DFT results

Crystal & Space group & System & Functional & Remark & Result & lab value \\
\hline
rhombohedral N$_{3}$S$_{3}$F$_{3}$ (thiazyl fluoride trimer) & R$\bar{3}$ & (12$\bar{3}$2) surface plane & r2SCAN+rVV10 & - & surface energy 0.15 J/m2 & - \\
tetragonal Ta$_{4}$Nb$_{4}$Ru & I4/mmm & - & r²SCAN & - & density 12.71 g/cm³; energy above competing phases -7 meV/atom; cohesive energy 7.22 eV/atom; states at Fermi level 1.00 per eV per atom & - \\
tetragonal ordered Mg$_{0.5}$Hg$_{0.5}$SiP$_{2}$ & I$\bar{4}$ & - & r2SCANh & - & theoretical least direct gap 2.29 eV; theoretical band gap with spin-orbit coupling 2.26 eV; density 4.03 g/cm³; energy above competing phases -5 meV/atom & - \\
cubic ordered Mg$_{0.25}$Cd$_{0.75}$Te & P$\bar{4}$3m & As on the Te site & r2SCAN+rVV10, against HSE06's band edges & - & defect's acceptor level, above the valence-band top 0.41 eV; defect's deepest level, from the nearer band edge 0.41 eV; peak of the defect's emission 1.25 eV; defect's classical barrier to capture 1.17 eV & - \\
monoclinic YCuTe$_{2}$ & P2/m & - & r2SCANh & - & volume 28.1 Å³/atom & - \\
MnP-type NiSi & Pnma & interstitial S & r²SCAN & with the framework broken & binding energy of one added S atom -3.21 eV & - \\
monoclinic CsBC$_{2}$F$_{8}$ & P2$_{1}$/m & - & r²SCAN & - & volume 15.0 Å³/atom & volume 15.45 Å³/atom (diffraction) \\
cubic AlTi$_{4}$Te$_{8}$ & F$\bar{4}$3m & - & r2SCAN+rVV10 & - & volume 27.5 Å³/atom & - \\
hexagonal Ca$_{2}$Mg$_{2}$NiAs$_{3}$ & P6$_{3}$/mmc & - & r²SCAN & the magnetic order is undecided & magnetic moment 0.06 μB/atom & - \\
triclinic Ni$_{7}$PdSi$_{8}$ & P$\bar{1}$ & - & GGA-PBEsol & - & bulk modulus 183 GPa & - \\
hexagonal LiPt$_{3}$B & P$\bar{6}$2m & - & r²SCAN & - & elongation of the equilibrium shape 1.09; flatness of the equilibrium shape 1; share of the equilibrium shape on its main form of face 33 %; mean surface energy of the equilibrium shape 1.709 J/m²; formation energy of a 5 nm particle -0.371 eV per atom; sphericity of the equilibrium shape 0.96 & - \\
tetragonal BaIr$_{2}$Zn$_{2}$ & I4/mmm & - & r²SCAN & - & density 10.78 g/cm³; energy above competing phases 98 meV/atom; cohesive energy 4.11 eV/atom; states at Fermi level 0.20 per eV per atom & - \\
triclinic ordered NiGe$_{0.125}$Si$_{0.875}$ & P$\bar{1}$ & S at an interstitial site & r²SCAN & - & volume that one added S atom takes up 24.7 Å³; change of the cell's net moment with one S atom added 0.00 μB & - \\
Ca2Ni3Si5 & Ibam & (010) surface, no spin & r²SCAN & - & work function 4.04 eV & - \\
rhombohedral Sc$_{6}$ReO$_{12}$ & R$\bar{3}$ & (0001) surface plane & r2SCAN+rVV10 & - & semilocal electron affinity 4.11 eV; semilocal ionisation energy 4.53 eV & - \\
monoclinic Ca$_{3}$Al$_{2}$P$_{4}$ & C2/c & - & DD-r2SCANH & - & theoretical band gap 2.15 eV & - \\
tetragonal Ag$_{2}$BiCuSe$_{4}$ & I$\bar{4}$2m & - & r2SCAN+rVV10 & - & volume 26.1 Å³/atom & - \\
ilmenite nickel titanium trioxide & - & (10$\bar{1}$4) surface plane & r²SCAN & - & ionization potential 6.56 eV & - \\
cuspidine-type Gd$_{4}$Ga$_{2}$O$_{9}$ & - & - & HSE & - & volume 14.5 Å³/atom & - \\
L21 Ni$_{2}$TiGa & - & (110) surface plane, spin-unpolarized & GGA-PBEsol & - & surface energy 1.95 J/m2 & - \\
ScGe2 & Cmcm & (021) surface & r2SCAN+rVV10 & - & work function 4.76 eV & - \\
tetragonal VNi$_{4}$Zn$_{3}$ & I4/mmm & - & r²SCAN & - & shear modulus 45 GPa; Young's modulus 123 GPa & - \\
CdAl4As4Se & R3m & - & HSE & - & theoretical least direct gap 2.37 eV; theoretical band gap with spin-orbit coupling 2.13 eV & - \\
orthorhombic CsLuZnSe$_{3}$ & Cmcm & - & r2SCAN+rVV10 & - & magnetic moment 0.00 μB/atom & - \\